First-principles data

gadolinite-(Y) (Y₂Be₂FeSi₂O₁₀)
functional: HSE06
computed band gap: 4.07 eV

zircon-type scandium arsenate
functional: QSGW
computed band gap: 8.29 eV

Bi₁₆CrMoSb₁₄Te₄₈ in Cm
functional: HSE06
computed band gap: 0.62 eV

BaCH4 in Pnma
functional: HSE06
computed band gap: 3.69 eV

CoNi₃Sb₄ in Pmma
functional: r2SCAN
computed band gap: 0.00 eV

AlV2O4 in Pmma
functional: r2SCAN
computed band gap: 0.00 eV

skutterudite Sn₃Ir₂Se₃ in R3̄
functional: r2SCAN+rVV10
computed band gap: 0.75 eV

Mg₄Co₂Rh₅P₆ in I4/mmm
functional: r2SCAN
computed band gap: 0.00 eV

AlP in Pbca
functional: HSE06
computed band gap: 2.73 eV
experimental value: AlP (phase not stated): band gap = 2.5 eV (rounded value)

Na2Ba7Si2S7 in P31m
functional: HSE06
computed band gap: 1.97 eV

PF₅ (phosphorus pentafluoride) in P6₃/mmc
functional: DD-r2SCANH
computed band gap: 15.12 eV

MgHg₂CdS₄ in I4̄2m
functional: HSE06
computed band gap: 1.73 eV

Ti₂Nb₂Re₂HgBi in Cmcm
functional: r2SCAN
computed band gap: 0.00 eV

BaCaLaZnO₄F in Fmmm
functional: PBE0
computed band gap: 5.92 eV

Na₃LiCd₄Al₄P₈ in P1
functional: HSE06
computed band gap: 2.24 eV

Ba11BiCu6W6O36 in P1
functional: HSE06
computed band gap: 1.67 eV

CaYAl in P6₃/mmc
functional: r2SCAN
computed band gap: 0.00 eV

B₄AsP₃ in Pmn2₁
functional: r2SCAN+rVV10
computed band gap: 1.14 eV

MgScAlSe₄ in Imma
functional: HSE06
computed band gap: 1.41 eV

Sr₂HgO₃ in R3̄m
functional: r2SCAN+rVV10
computed band gap: 2.83 eV

BaHg₂F₆ in I4/mmm
functional: r2SCAN+U
computed band gap: 2.39 eV

Hf2GeO6 in C2/c
functional: r2SCAN
computed band gap: 4.47 eV

Mg₅Zn₂₁Ga₂Se₂₈ in Cm
functional: r2SCANh
computed band gap: 1.01 eV

RbZnHTe in P2₁/m
functional: an optimally tuned hybrid with spin-orbit coupling
computed band gap: 3.51 eV

Sc₄HfSiO₄(AsO₄)₄ in Imma
functional: G0W0 with spin-orbit coupling
computed band gap: 6.81 eV

Ba₃HfO₅ in P4/mmm
functional: DD-RSH-CAM with spin-orbit coupling
computed band gap: 5.19 eV

TaIrGe in F4̄3m
functional: HSE06
computed band gap: 1.62 eV
experimental value: band gap = 1.64 eV (cubic half-Heusler (LiAlSi-type), ceramic, 300 K, UV-vis diffuse reflectance)

In2SeS2 in R3m
functional: evGW0
computed band gap: 1.64 eV

Pd₄Pt₄Ga in I4/mmm
functional: r2SCAN
computed band gap: 0.00 eV

PtSbI in P1̄
functional: HSE06
computed band gap: 0.26 eV

MgAl2O4 spinel in Fd-3m
functional: HSE06
computed band gap: 7.23 eV

ZnAl₂SnSb₄ in I4̄
functional: G0W0 with spin-orbit coupling
computed band gap: 0.76 eV